{"compound": "rock-salt tantalum(IV) carbide", "space_group": "Fm-3m, no. 225", "method": "optB88-vdW", "volume per atom [Å3/atom]": 11.2, "experimental value": "volume = 11.04 Å³/atom (diffraction)"}
{"compound": "Dy4GaSbS9", "space_group": "Aea2", "method": "optB88-vdW", "volume per atom [Å3/atom]": 21.9, "experimental value": "volume = 21.73 Å³/atom (293 K, diffraction)"}
{"compound": "Ga2Sn2S5", "space_group": "Pna21", "method": "LDA", "volume per atom [Å3/atom]": 22.0, "experimental value": "volume = 23.33 Å³/atom (diffraction)"}
{"compound": "barium zinc diphosphate", "space_group": "P-1, no. 2", "method": "HSE06+D3", "volume per atom [Å3/atom]": 12.7, "experimental value": "volume = 13.01 Å³/atom (diffraction)"}
{"compound": "dolerophanite (copper(II) oxysulfate)", "method": "r2SCAN+D4", "volume per atom [Å3/atom]": 11.7, "experimental value": "volume = 11.94 Å³/atom (diffraction)"}
{"compound": "pyrite-type ruthenium diselenide", "method": "HSE06+D3", "volume per atom [Å3/atom]": 16.8, "experimental value": "volume = 17.42 Å³/atom (diffraction)"}
{"compound": "nickel tungsten oxide", "space_group": "P2/c, no. 13", "method": "PBE", "volume per atom [Å3/atom]": 10.9, "experimental value": "volume = 10.65 Å³/atom (diffraction)"}
{"compound": "spinel CdSc₂S₄", "method": "AM05", "volume per atom [Å3/atom]": 21.8}
{"compound": "GGG", "space_group": "Ia-3d, no. 230", "method": "vdW-DF3-opt2", "volume per atom [Å3/atom]": 12.0, "experimental value": "volume = 11.87 Å³/atom (diffraction)"}
{"compound": "Li2B4O7", "space_group": "I41cd", "method": "HSE06", "volume per atom [Å3/atom]": 9.3, "experimental value": "volume = 8.89 Å³/atom (diffraction)"}
{"compound": "AlB2-type yttrium diboride", "space_group": "P6/mmm, no. 191", "method": "r2SCAN", "volume per atom [Å3/atom]": 12.2, "experimental value": "volume = 12.12 Å³/atom (diffraction)"}
{"compound": "L10 PtHg", "method": "HSEsol", "volume per atom [Å3/atom]": 17.0, "experimental value": "volume = 16.88 Å³/atom (diffraction)"}
{"compound": "palladium(II) iodate", "space_group": "Pbca, no. 61", "method": "HSE06", "volume per atom [Å3/atom]": 16.4, "experimental value": "volume = 14.76 Å³/atom (293 K, diffraction)"}
{"compound": "Ca₃Fe₂Si₃O₁₂", "space_group": "Ia-3d, no. 230", "method": "rVV10", "volume per atom [Å3/atom]": 11.3, "experimental value": "volume = 10.96 Å³/atom (diffraction)"}
{"compound": "caesium triborate", "space_group": "P2₁2₁2₁, no. 19", "method": "HSE06", "volume per atom [Å3/atom]": 14.0, "experimental value": "volume = 13.49 Å³/atom (diffraction)"}
{"compound": "KAg₂SbS₃", "space_group": "P-1, no. 2", "method": "PBE0", "volume per atom [Å3/atom]": 25.7, "experimental value": "volume = 24.70 Å³/atom (293 K, diffraction)"}
{"compound": "monazite-type strontium chromate(VI)", "method": "HSE06", "volume per atom [Å3/atom]": 14.5, "experimental value": "volume = 14.26 Å³/atom (diffraction)"}
{"compound": "rhombohedral chromic bromide", "method": "LDA", "volume per atom [Å3/atom]": 24.3, "experimental value": "volume = 25.74 Å³/atom (diffraction)"}
{"compound": "dicobalt boride", "space_group": "I4/mcm, no. 140", "method": "PBEsol", "volume per atom [Å3/atom]": 8.4, "experimental value": "volume = 8.85 Å³/atom (diffraction)"}
{"compound": "iron(III) selenite", "space_group": "P6₃/m, no. 176", "method": "r2SCAN", "volume per atom [Å3/atom]": 14.3, "experimental value": "volume = 14.04 Å³/atom (293 K, diffraction)"}
{"compound": "tricesium arsenide", "space_group": "P6₃cm, no. 185", "method": "SCAN", "volume per atom [Å3/atom]": 47.4, "experimental value": "volume = 46.77 Å³/atom (293 K, diffraction)"}
{"compound": "K3Ta2AsSe11", "space_group": "Cc", "method": "r2SCAN", "volume per atom [Å3/atom]": 28.9, "experimental value": "volume = 27.78 Å³/atom (diffraction)"}
{"compound": "Gd(NO3)(OH)2", "space_group": "P21", "method": "vdW-DF2", "volume per atom [Å3/atom]": 10.8, "experimental value": "volume = 10.11 Å³/atom (296 K, diffraction)"}
{"compound": "barium manganese tetrafluoride", "space_group": "Cmc2₁, no. 36", "method": "BEEF-vdW", "volume per atom [Å3/atom]": 17.1, "experimental value": "volume = 15.93 Å³/atom (255 K, diffraction)"}